Computed values

crystal & space group & case & functional & remark & result & experiment \\
\hline
C5 Ti4 W1 & R$\bar{3}$m, No. 166 & +2% [0001] uniaxial strain, lateral dimensions fixed & PBEsol & - & mean nearest-neighbor separation 2.157 Å; shortest bond length from Ti to its first coordination sphere 2.149 Å; maximum distance from Ti to its first-shell neighbors 2.179 Å & - \\
Cl1 H1 O1 Ti1 & Pmm2, No. 25 & under biaxial strain of -0.8% in the (001) plane & PBEsol & - & volume per atom 11.9 Å^3/atom & - \\
Zr2N & P42/mnm & -1.5% biaxial strain in the (001) plane & PET-OMat-S (machine-learned potential) & - & volume per atom 15.9 Å^3/atom & - \\
NiFe & P4mm & started as P4mm & PBE & - & net magnetic moment μ 1.60 μB/atom & Fe0.5Ni0.5 (alloy, Fm-3m): saturation moment per atom 1.65 μB (magnetisation) \\
Bi1 Sb1 Se4 Sn1 & - & atomically thin sheet & GLLB-SC & - & computed energy gap 1.10 eV & - \\
Fe1 Li2 O3 & C2/m, No. 12 & under biaxial strain of -2% in the (001) plane & vdW-DF & - & computed energy gap 0.00 eV & - \\
scacchite (MnCl2) & R-3m & - & LDA+U & not the ground state & largest local magnetic moment (spin contribution) 4.599 μ_B & - \\
Ge3 N8 Si3 & C2, No. 5 & - & PBE & doubtful: it includes the strain energy of another functional's geometry & enthalpy of formation -0.47 eV/atom & - \\
anatase (titanium(IV) oxide) & - & - & HSE06 & - & computed smallest direct gap 3.973 eV & smallest direct gap 3.5 eV (anatase) \\
L12-ordered CoNi$_{3}$ & - & - & PBEsol & - & volume per atom 10.4 Å^3/atom & - \\
Hf1 O8 Si1 Zr2 & P$\bar{4}$2m, No. 111 & at p = 7.5 GPa & PBEsol & - & volume per atom 10.1 Å^3/atom & - \\
Al1 Ga1 N3 Y1 & Cm, No. 8 & +3% [100] uniaxial strain, lateral dimensions fixed & PBE & - & electron effective mass m* 0.72 m_0 & - \\
O4 Ti1 W1 & Cmmm, No. 65 & - & PET-MAD-S 1.6 (machine-learned potential) & - & incompressibility 241 GPa & - \\
HfSSe & - & sheet, +0.8% biaxial strain in its plane & PBEsol & - & minimum optical phonon frequency ω$_{min}$ at the Γ point (imaginary modes negative) 111.1 cm^-1 & - \\
Co2 Ir1 Ru1 Si8 & Pmmm, No. 47 & at p = 12 GPa & PBE & - & computed energy gap 0.00 eV & - \\
H-phase Ti$_{2}$SC & - & - & PBEsol & - & density ρ 4.788 g/cc; mean nearest-neighbor separation 2.226 Å; lattice constant a 3.169 Å; c-axis lattice parameter 11.15 Å; average Ti-site bond length (3 nearest neighbors) 2.141 Å & density 4.62 g/cm³ (211 MAX phase), a = 3.21, c = 11.2 Å (hexagonal) \\